First-principles data

[r2SCAN meta-GGA] Os2Ir3Ga2Al7 (space group P-4n2): volume per atom = 14.6 Å³/atom
[r2SCAN meta-GGA] AgSe (space group F-43m): heat of formation = 0.08 eV per atom
[r2SCAN meta-GGA] AlN (space group F-43m) (remark: without LO-TO splitting): highest-frequency Γ mode without LO–TO splitting = 664 cm^-1 [lab value: AlN (F-43m): highest zone-centre phonon 646 cm⁻¹ (film, infrared spectroscopic ellipsometry)]
[HSE06 hybrid DFT] CoBO3 (space group R-3c): computed band gap = 3.27 eV
[r2SCAN+U+rVV10] CsKFe2Si2O8 (space group P2_1): modulus of rigidity = 23 GPa, E = 56 GPa
[r2SCAN meta-GGA] ScRe2C2 (space group R-3m): volume per atom = 11.7 Å³/atom
[r2SCAN+U] SrCu3Ge4O12 (space group Im-3): magnetic moment = 0.15 μ_B/atom
[r2SCAN+U] Bi2FeScO6 (space group P2_1): computed band gap = 2.63 eV
[Boltzmann transport with scattering in proportion to the density of states (r2SCAN's bands fitted to HSE06's, with spin-orbit coupling)] AgCuHgGeTe4 (space group I-4), temperature: 300, bands: hse06, doping: 20: S (n-type, 10²⁰ cm⁻³, 300 K, τ ∝ 1/DOS) = -14 μV K⁻¹, Seebeck coefficient at room temperature and a hole concentration of 10²⁰ cm⁻³ (scattering rate proportional to the DOS) = 49 μV K⁻¹
[HSE06 hybrid DFT] Sr3Ga3N5 (space group P-1): volume per atom = 15.3 Å³/atom
[r2SCAN+rVV10] BiCuTe (space group Pnma): heat of formation = -0.02 eV per atom
[Boltzmann equation in r2SCAN+rVV10] Au3AsS3 (space group R3c), temperature: 300: directionally averaged lattice thermal conductivity κL at room temperature from the r2SCAN phonon BTE = 0.89 W/m·K, 300 K lattice thermal conductivity (LTC) in the lowest-κ direction from r2SCAN Boltzmann transport calculations = 0.83 W/m·K, κL anisotropy (max/min) at room temperature from the r²SCAN phonon BTE = 1.22, average phonon linewidth-to-frequency ratio at room temperature from the Boltzmann transport equation with r2SCAN = 1.49 %, coherence fraction κC/(κP + κC) at room temperature from r2SCAN BTE calculations = 10.27 %
[r2SCAN meta-GGA] Sc3CdN (space group Pm-3m): computed band gap = 0.00 eV
[r2SCAN meta-GGA] TiGeO4 (space group P2/c): volume per atom = 9.7 Å³/atom
[r2SCAN meta-GGA] ScZrN2 (space group P-3m1): modulus of rigidity = 166 GPa, E = 404 GPa
[r2SCAN+rVV10] AlB2-type BaGa2 (space group P6/mmm): heat of formation = -0.58 eV per atom
[a learned potential] Ta4ReC4 (space group I4/m), pair: Re Ta: lowest two-atom swap energy from a machine-learned potential (MLIP-relaxed cells, no DFT relaxation) = 1.18 eV, ΔE of the lowest-energy other atomic arrangement vs. the reference crystal by machine-learning force field (minimal cells, or any cell if clearly more stable than the reference, MLFF-relaxed and not DFT-relaxed) = 129 meV per atom
[r2SCAN+rVV10] K2PdP2 (space group Cmcm): volume per atom = 26.4 Å³/atom [lab value: volume 26.05 Å³/atom (diffraction)]
[r2SCAN meta-GGA] Rb6Sn2O7(101) (space group P2_1): surface energy σ = 0.29 J/m^2
[r2SCAN meta-GGA] BSb3N (space group P321), wavelength: 633, thickness: 10: lowest principal plasma energy = 0.01 eV, ωp,mid/ωp,max (principal values) = 1, reflectivity R(λ = 633 nm) = 67 %, −Re(ε)/Im(ε) at a wavelength of 633 nm = 0.54, lightness in CIE L*a*b* colour space = 85, a* (CIE 1976 L*a*b*) = 1
[r2SCAN meta-GGA] AgScV2Te4 (space group P2/m): max. atomic moment = 2.58 μB, net magnetization = 0.00 T, E(lowest non-FM order) − E(FM) = -103 meV per magnetic atom
[r2SCAN meta-GGA] MnNiAs (space group F-43m), (331) surface: surface energy σ = 1.45 J/m^2
[r2SCAN meta-GGA] Li2MgZnAs2 (space group P-4m2): density ρ = 3.83 g cm⁻³, decomposition energy ΔEd (compound minus competing phases) = 16 meV per atom, atomization energy per atom = 2.75 eV per atom
[r2SCAN meta-GGA] La5CuGeS4 (space group R3m) (remark: the magnetic order is undecided): max. atomic moment = 0.09 μB, net magnetization = 0.02 T, magnitude of the spin polarisation of the Fermi-level density of states = 9 %
[r2SCAN meta-GGA] Na2LiP7 (space group P-1): density ρ = 1.84 g cm⁻³, decomposition energy ΔEd (compound minus competing phases) = 24 meV per atom, atomization energy per atom = 3.15 eV per atom
[r2SCAN meta-GGA] Ba4AlVO8 (space group Pc): heat of formation = -3.11 eV per atom
[Boltzmann equation in r2SCAN+rVV10] Cd3BeSe4 (space group P-43m): coherence fraction κC/(κP + κC) at room temperature from r2SCAN BTE calculations = 2.48 %, κL anisotropy (max/min) at room temperature from the r²SCAN phonon BTE = 1.00, 300 K lattice thermal conductivity (LTC) in the lowest-κ direction from r2SCAN Boltzmann transport calculations = 5.17 W/m·K, average phonon linewidth-to-frequency ratio at room temperature from the Boltzmann transport equation with r2SCAN = 1.32 %, isotropically averaged lattice contribution to the thermal conductivity at room temperature (vdW-corrected r2SCAN) = 5.17 W/m·K
[PBE0] AcZrNbO6 (space group C2/m): magnetic moment = 0.00 μ_B/atom
[HSE06 hybrid DFT] In3GaN4 (space group I-42m): computed smallest valence-to-conduction band separation at the same k-point = 0.93 eV
[r2SCAN+rVV10] LaAl2N3 (space group Cmc2_1): modulus of rigidity = 73 GPa, E = 191 GPa
[r2SCAN+rVV10] Cd2GaAsS2(11-20) (space group P3m1): surface energy σ = 0.63 J/m^2
[r2SCAN+U] Mg11NiO12 (space group P4/mmm): max. atomic moment = 1.66 μB, net magnetization = 0.00 T, E(lowest non-FM order) − E(FM) = -84 meV per magnetic atom